Crystal & Space group & Theory & Volume [Å3/atom] & experiment \\
\hline
L12 TiCo3 & Pm-3m & PET-OMat-S (machine-learned potential) & 11.4 & volume 11.38 Å³/atom (diffraction) \\